DFT results

| crystal | symmetry | case | theory | remark | result | lab value |
|---|---|---|---|---|---|---|
| rutile stannic oxide | P4₂/mnm | - | GGA-PBE | - | average volume per atom 12.6 Å³/atom | volume 11.91 Å³/atom (diffraction) |
| Mn₂CaSb₂ | P3̄m1 | under biaxial strain of -2.4% in the (0001) plane, other dimensions fixed | GGA-PBEsol | - | max. atomic spin moment ms 3.523 μ_B; strain energy per atom 9.999 meV per atom; average in-plane stress (σxx + σyy)/2 (tensile > 0) -2.659 GPa | unstrained Mn2CaSb2 (trigonal CaAl2Si2-type, P-3m1): ordered moment 2.8 μB (for Mn, neutron diffraction) |
| MoWN₂ | P3̄m1 | - | r²SCAN | doubtful: it includes the strain energy of another functional's geometry | ΔEf -0.39 eV atom⁻¹ | - |
| HgCdO₂ | P4/mmm | biaxial ε∥ = -1.5%, (001) plane | GGA-PBE | - | εzz (z normal to the (001) plane) 2.328 % | - |
| GeSi₄ | R3m | - | GGA-PBEsol | - | average volume per atom 20.5 Å³/atom | - |
| ferroelectric orthorhombic hafnia | - | - | PBE0@PBE | - | calculated VBM–CBM gap 6.90 eV | HfO2 (monoclinic, P21/c): band gap 5.8 eV |
| VNbSm₂O₈ | I4̄ | - | SevenNet-0 (machine-learned potential) | - | elastic constant C44 36.28 GPa; Poisson's ratio (Hill) 0.366; polycrystalline longitudinal elastic wave velocity vl 5.361 km/s; transverse wave speed cT in a polycrystalline solid 2.463 km/s; Debye temperature from elastic constants 349.7 K | - |
| indium(III) fluoride | Pm3̄m | biaxial ε∥ = -2.4%, (001) plane | MACE-MPA-0 (machine-learned potential) | - | average volume per atom 17.8 Å³/atom | unstrained InF3 (R-3c): volume 15.19 Å³/atom (diffraction) |